First-principles data

Compound & Space group & experimental value & Functional & Result \\
\hline
rubidium tetrachlorogallate (RbGaCl$_{4}$) & Pnma, #62 & - & DFT-HSE06 & computed least direct gap 6.06 eV \\
Ag$_{2}$GaISe$_{2}$ & Cc, #9 & - & DFT-HSE06 & computed least direct gap 1.65 eV \\
LaO$_{4}$ScSr & Cmcm, #63 & - & DFT-HSE06 & computed least direct gap 3.46 eV \\
BrSb$_{3}$Zn$_{2}$ & C2/c, #15 & - & DFT-HSE06 & computed least direct gap 1.96 eV; density 5.40 g/cm³; energy above competing phases 35 meV/atom \\
mercury dichloride (HgCl$_{2}$) & Pnma, #62 & band gap = 4.4 eV & DFT-HSE06 & computed least direct gap 4.13 eV \\
orthorhombic bismuth tantalate & - & BiTaO4 (phase not stated): band gap = 2.6 eV, density = 9.149 g/cm³ (from XRD lattice parameters); BiTaO4 (P-1): band gap = 3.06 eV (powder, UV-vis diffuse reflectance) & DFT-HSE06 & computed least direct gap 4.56 eV; computed band gap with spin-orbit coupling 4.26 eV; density 9.05 g/cm³; energy above competing phases -34 meV/atom \\
rubidium hexafluoronickelate(IV) (Rb$_{2}$NiF$_{6}$) & Fm-3m, #225 & - & DFT-HSE06 & computed least direct gap 4.67 eV \\
BaCl$_{6}$Zr & R-3, #148 & - & DFT-HSE06 & computed least direct gap 5.02 eV \\
CsI$_{3}$Ni & P6$_{3}$/mmc, #194 & optical gap = 1.47 eV (powder, diffuse reflectance) & DFT-HSE06 & computed least direct gap 2.60 eV \\
Cu$_{3}$O$_{2}$Tl & P-3m1, #164 & - & DFT-HSE06 & computed least direct gap 2.07 eV; density 6.59 g/cm³; energy above competing phases 32 meV/atom \\
H$_{2}$ORb$_{2}$ & Cm, #8 & - & DFT-HSE06 & computed least direct gap 4.80 eV \\
B$_{3}$N$_{6}$NaSr$_{4}$ & Im-3m, #229 & - & DFT-HSE06 & computed least direct gap 4.00 eV \\